When calcium fluoride (CaF2) (Fm-3m) is calculated with rev-vdW-DF2, the longitudinal sound velocity is 6.59 km s⁻¹, the vT is 3.59 km s⁻¹ and the Debye temperature TD is 496 K. Experiment gives CaF2 (Fm-3m) a longitudinal speed of sound of 6.679 km/s (295.5 K, Hill average of single-crystal constants), a transverse speed of sound of 3.66 km/s (fluorite, polycrystal) and a Debye temperature of 470 K (calorimetric, Debye fit near T = 0.3 theta).
When full-Heusler Ni2NbSn is calculated with optB86b-vdW, the longitudinal sound velocity is 4.99 km s⁻¹, the vT is 2.02 km s⁻¹ and the Debye temperature TD is 267 K. Experiment gives it a Debye temperature of 208 K (calorimetric, low-temperature specific heat).